r2SCAN meta-GGA predicts that SrCdGa (space group P-6m2) has a volume per atom of 27 Å³/atom.
DFT (PBEsol) predicts that BaCo12B6 (space group R-3m) (compare: mixture) has a volume V from the PBE functional revised for solids (PBEsol) of 9.95 Å³/atom, a PBEsol formation energy of -0.289 eV atom⁻¹ and a maximum atomic moment m_max at the PBEsol level of 0.81 μB.
DFT (PBE) gives LaPdHTe (space group P3m1) a volume per atom of 20 Å³/atom.
HSE06 hybrid DFT gives BaBe2V2O8 (space group P-3) a calculated band-gap energy of 5.1 eV.
r2SCAN meta-GGA gives NaBa2IrO6 (space group Fm-3m) a density of 6.86 g/cc, an E_coh per atom of 4.91 eV atom⁻¹ and a density of states at the Fermi level of 0.585 per eV per atom.
r2SCAN+U predicts that calcite-type CoCO3 has a site magnetic moment (max.) of 2.64 μB, a saturation magnetic polarisation Js of 0.00 T and an energy of the lowest non-ferromagnetic order relative to the ferromagnetic state of -6 meV per magnetic atom. Experimentally, it has a saturation magnetisation of 0.0603 T (in the basal plane, spontaneous weak ferromagnetic moment of canted antiferromagnet, not sublattice saturation).
r2SCAN meta-GGA predicts that LiBaF3 (space group P63/mmc) has a ΔEf of -3.8 eV atom⁻¹.
DD-RSH-CAM with spin-orbit coupling gives NaTl3Cl4 (space group Pm-3m) a calculated band-gap energy of 3.4 eV.
PBEsol+U+V (U and V by linear response) predicts that Cs7V2I5Br6 (space group C2/m) (element: V) has a maximum atomic moment m_max within PBEsol+U+V of 2.57 μB.
r2SCAN+rVV10 predicts that Pb2Mg5Se7 (space group R-3m) has a ΔEf of -1.2 eV atom⁻¹.
r2SCAN+U gives FeO (space group I-4m2) a site magnetic moment (max.) of 3.27 μB, a saturation magnetic polarisation Js of 0.00 T and an energy of the lowest non-ferromagnetic order relative to the ferromagnetic state of -151 meV per magnetic atom. In the lab, FeO (Fm-3m) shows an ordered moment of 4.03 μB (for Fe, for the composition Fe₀.₉₉O, at 8 K, by neutron diffraction, on a powder).
r2SCAN meta-GGA predicts that Pd6BeTl2 (space group Fm-3m) has a net spin moment of 0.0 μB/atom.